| Compound | Space group | System | observed | Theory | Remark | Result |
|---|---|---|---|---|---|---|
| ThNi2Si2 | I4/mmm | - | - | LDA | - | DOS near E_F (about ±0.2 eV) 0.562 states/eV per atom |
| CuSn3O4 | P4mm | under biaxial strain of +1.5% in the (100) plane | - | LDA | - | DOS near E_F (about ±0.2 eV) 0.211 states/eV per atom; mean in-plane stress σ_∥ (positive = tensile) 1.101 GPa |
| PdNiSn2 | Pmc2_1 | [010] axis strained uniaxially by -3% | - | PBE | - | DOS near E_F (about ±0.2 eV) 0.297 states/eV per atom |
| CdSiSb2 | P4/mmm | constrained to the CuSiSb2 lattice | - | rSCAN | - | DOS near E_F (about ±0.2 eV) 0.440 states/eV per atom |
| W2Pt | Fm-3m | - | - | PBEsol | - | DOS near E_F (about ±0.2 eV) 1.147 states/eV per atom; average electron speed at the Fermi level 4.536 10⁵ m/s |
| Co2Pd4Ge2Si | Pm | constrained to the Pt2Pd4Ge2Si lattice | - | PBEsol | - | DOS near E_F (about ±0.2 eV) 0.683 states/eV per atom; spin polarization near the Fermi level -54.68 %; maximum local spin moment 1.218 Bohr magnetons |
| RbTl2Bi | Fm-3m | +1.6% (001) biaxial strain, out-of-plane dimension fixed | - | PBE | - | DOS near E_F (about ±0.2 eV) 0.169 states/eV per atom; average electron speed at the Fermi level 5.331 10⁵ m/s; strain energy 2.214 meV atom⁻¹; mean in-plane stress σ_∥ (positive = tensile) 0.693 GPa |
| SnBi2Se2S | Imm2 | [010] axis strained uniaxially by -0.5% | - | PBE | - | DOS near E_F (about ±0.2 eV) 0.474 states/eV per atom; strain energy 0.157 meV atom⁻¹; uniaxial stress (tension positive) -0.327 GPa |
| Al2B2N3Sb | Amm2 | under 6 GPa | - | LDA | - | DOS near E_F (about ±0.2 eV) 0.167 states/eV per atom |
| HfMoN2 | P-3m1 | - | - | r2SCAN | doubtful | DOS near E_F (about ±0.2 eV) 0.247 states/eV per atom |
| SiC | P-6m2 | - | - | PBE | - | DOS near E_F (about ±0.2 eV) 0.286 states/eV per atom; average electron speed at the Fermi level 10.74 10⁵ m/s; relative total energy (P63mc phase taken as zero) 1303 meV atom⁻¹ |
| TaMoS3Te | P3m1 | - | - | PBE+D3(BJ) | - | DOS near E_F (about ±0.2 eV) 0.526 states/eV per atom |
| Zr2Sn3Al3 | P-4m2 | - | - | LDA | - | DOS near E_F (about ±0.2 eV) 0.536 states/eV per atom |
| TiHfSiGe | Pmmm | constrained to the TiNbSiGe lattice | - | WC | - | DOS near E_F (about ±0.2 eV) 0.538 states/eV per atom |
| MnB2 (manganese diboride) | P6/mmm | under biaxial strain of -3.6% in the (11-20) plane | unstrained MnB2 (P6/mmm): ordered moment = 2.6 μB (powder, for Mn, neutron diffraction) | optB88-vdW | not the ground state | DOS near E_F (about ±0.2 eV) 0.317 states/eV per atom; average electron speed at the Fermi level 4.997 10⁵ m/s; spin polarization near the Fermi level -2.08 %; maximum local spin moment 1.664 Bohr magnetons |
| gray antimony (Sb) | - | +2.25% (0001) biaxial strain, out-of-plane dimension fixed | - | PBEsol | doubtful | DOS near E_F (about ±0.2 eV) 0.069 states/eV per atom |